DFT-r2SCAN run on brownmillerite-type In2Sr2O5, -1.5% uniaxial deformation along [010] finished: cell volume per atom = 15.6 Å³ per atom; vs experiment: unstrained In2Sr2O5 (Ima2): volume 15.46 Å³/atom (diffraction)